DFT results

Within AM05, chromium diantimonide (Pnnm) (remark: in its own antiferromagnetic order) is found to have a net magnetization of 0.00 μ_B/atom. As measured, CrSb2 (I4/mcm) has a saturation moment per atom of 0.4 μB (saturation moment).

AlB2-type uranium diboride was studied in r2SCAN0, where its net magnetization equals 0.53 μ_B/atom.

gamma′-tetrairon mononitride (Pm-3m) was studied in revPBE, where its net magnetization equals 2.03 μ_B/atom. Experiment gives it a saturation moment per atom of 1.8 μB (γ', 0 K).

copper(II) aluminate (Fd-3m) was studied in PBE+D3, where its net magnetization equals 0.14 μ_B/atom.

Within optB88-vdW, Eu3S4 (I-43d) is found to have a net magnetization of 2.71 μ_B/atom.

Within revPBE, monoclinic bismuth iron molybdate (remark: in its own antiferromagnetic order) is found to have a net magnetization of 0.00 μ_B/atom.

Within SCAN, D03 trimanganese silicide is found to have a net magnetization of 0.25 μ_B/atom.

Within revPBE, B2 TiCo (Pm-3m) is found to have a net magnetization of 0.45 μ_B/atom.

Sm2Mn3Sb4S12 (C2/m) was studied in revPBE+D3 (remark: D3 may have made this false; in its own antiferromagnetic order; 4f moments left out), where its net magnetization equals 0.00 μ_B/atom.

CoGa3 (P42/mnm) was studied in DFT (PBEsol), where its net magnetization equals 0.00 μ_B/atom.

Within vdW-DF3-opt2, Li2EuGeS4 (I-42m) is found to have a net magnetization of 0.87 μ_B/atom.

lacunar spinel GaV4Se8 (F-43m) was studied in AM05, where its net magnetization equals 0.07 μ_B/atom. When GaV4Se8 (rhombohedral distorted lacunar spinel, R3m) is measured, the saturation moment per atom is 0.06538 μB (1.8 K, SQUID magnetometry).

titanium(III) nitride was studied in rev-vdW-DF2, where its net magnetization equals 0.00 μ_B/atom.

tetragonal Nb5Ge3 was studied in DFT (PBEsol), where its net magnetization equals 0.00 μ_B/atom.

Within BEEF-vdW, EuCdGeSe4 (Ama2) (remark: in its own antiferromagnetic order) is found to have a net magnetization of 0.00 μ_B/atom.

rubidium iron molybdate (P-3m1) was studied in hybrid DFT (HSE06) (remark: in its own antiferromagnetic order), where its net magnetization equals 0.00 μ_B/atom.

Within DFT (PBE), perovskite potassium trifluorocuprate(II) (I4/mcm) (remark: in its own antiferromagnetic order) is found to have a net magnetization of 0.00 μ_B/atom.

Heusler Ni2TiGa was studied in hybrid DFT (HSE06), where its net magnetization equals 0.17 μ_B/atom.

orthorhombic europium manganite was studied in hybrid DFT (HSE06), where its net magnetization equals 0.40 μ_B/atom.

alpha-dimanganese silicate was studied in r2SCANh (remark: in its own antiferromagnetic order), where its net magnetization equals 0.00 μ_B/atom.

Within DFT (PBEsol), full-Heusler Pd2HfGa is found to have a net magnetization of 0.00 μ_B/atom.

AlB2-type MnB2 (P6/mmm) was studied in DFT (PBEsol) (remark: in its own antiferromagnetic order), where its net magnetization equals 0.00 μ_B/atom. Measurements on MnB2 (P6/mmm) find a saturation moment per atom of 0.0633 μB (AlB2 type).

Within PBE+D3, scacchite (manganous chloride) (remark: D3 may have made this false; in its own antiferromagnetic order) is found to have a net magnetization of 0.00 μ_B/atom.

millerite (nickel sulphide) was studied in rev-vdW-DF2, where its net magnetization equals 0.00 μ_B/atom.

Within AM05, ytterbium hexaboride (Pm-3m) is found to have a net magnetization of 0.00 μ_B/atom.

Within DFT (r2SCAN), neodymium ferrite (Pnma) (remark: in its own antiferromagnetic order; 4f moments left out) is found to have a net magnetization of 0.00 μ_B/atom.

GdPd (Cmcm) was studied in DFT (r2SCAN), where its net magnetization equals 3.71 μ_B/atom.

Within RPBE, rock-salt samarium(II) sulfide (4f electrons treated as valence) is found to have a net magnetization of 2.98 μ_B/atom.

Within DFT (PBE), L12 TaRh3 is found to have a net magnetization of 0.00 μ_B/atom.

Within r2SCAN+rVV10, Heusler Ru2VSi (remark: in its own antiferromagnetic order) is found to have a net magnetization of 0.00 μ_B/atom.

Within B3LYP, GdRh2Si2 (I4/mmm) (remark: in its own antiferromagnetic order) is found to have a net magnetization of 0.00 μ_B/atom.

Within AM05, CdI2-type titanium(II) chloride (P-3m1) (remark: it relaxed far from the starting structure) is found to have a net magnetization of 0.00 μ_B/atom.